1. As₃In₄N [No. 156], at 6 GPa: GFN1-xTB (tight binding) volume 22.5 Å³/atom
2. Mo₂PdTi₃ [No. 123]: r2SCAN meta-GGA volume 15.7 Å³/atom
3. BiGeV [No. 107]: PET-OMAD-S (machine-learned potential) volume 18.8 Å³/atom
4. CV₂ [No. 164]: GFN1-xTB (tight binding) volume 10.8 Å³/atom; vs expt.: CV2 (Pbcn): volume 10.99 Å³/atom (diffraction)
5. Ga₂In₂NSb₃ [No. 156]: DFT-LDA volume 25.7 Å³/atom
6. Al8P4As3Sb [P3m1]: PET-MAD-S 1.6+D3(BJ) (machine-learned potential) volume 22.1 Å³/atom
7. GeMg₄Pd₂Sn [No. 187]: r2SCAN meta-GGA volume 18.8 Å³/atom
8. BiRuTa [No. 216]: DFT-LDA volume 19.8 Å³/atom
9. Au₂Ti [No. 139]: r2SCAN meta-GGA volume 16.9 Å³/atom; vs expt.: volume 16.74 Å³/atom (diffraction)
10. CoNi [R-3m]: TM volume 10.5 Å³/atom
11. CGe₃Si₆ [No. 8]: AM05 volume 18.8 Å³/atom
12. Br₆Li₂PRb [No. 148]: PET-OMAD-S (machine-learned potential) volume 30.6 Å³/atom
13. CsLiNaS₄Ta [No. 82]: Hartree-Fock volume 31.1 Å³/atom
14. AgBa₂N [No. 160]: DFT (PBEsol) volume 27.5 Å³/atom
15. HgAl2 [Fm-3m]: PET-OMat-S (machine-learned potential) volume 20.9 Å³/atom
16. Pd₃TaTi₄ [No. 123]: HISS volume 15.9 Å³/atom
17. CdO [I4/m]: PET-OMat-S (machine-learned potential) volume 20.2 Å³/atom; vs expt.: CdO (Fm-3m): volume 12.95 Å³/atom (diffraction)
18. Sr2AuAs [R-3m]: MACE-MPA-0 (machine-learned potential) volume 32.8 Å³/atom
19. Pt₂Si₂TiZr [No. 115]: LAK volume 18.3 Å³/atom
20. wurtzite BP, under uniaxial strain of +1% in the [11-20] direction: r2SCAN meta-GGA volume 11.7 Å³/atom; vs expt.: unstrained BP (F-43m): volume 11.68 Å³/atom (diffraction)
21. rock-salt MgSe [No. 225], at 4.5 GPa: DFT (PBEsol) volume 19.0 Å³/atom
22. Ag₂O₃ [No. 43], biaxially strained by -2% in the (100) plane: optB88-vdW (remark: doubtful: it relaxed to a cell whose proportions differ from the given one's by over 8%) volume 12.5 Å³/atom; vs expt.: unstrained Ag2O3 (Fdd2): volume 12.36 Å³/atom (diffraction)
23. gamma-Si3N4 [Fd-3m], +3% uniaxial strain along [111]: r2SCAN meta-GGA volume 8.5 Å³/atom; vs expt.: unstrained Si3N4 (P63/m): volume 10.39 Å³/atom (150 K, diffraction)
24. IrLaO₆Po [No. 149]: DFT (PBEsol) volume 14.6 Å³/atom